Simulation summary

With GGA-PBEsol, we obtain for M′-NdO₄Ta (+1% isotropic strain within the (010) plane) a volume per atom of 13 Å3/atom. In the lab, unstrained NdO4Ta (C2/c) shows a volume of 13.06 Å³/atom (diffraction).
With CHGNet 0.3.0 (machine-learned potential), we obtain for omega-phase Ti a volume per atom of 17 Å3/atom. As measured, Ti (P63/mmc) has a volume of 17.66 Å³/atom (diffraction).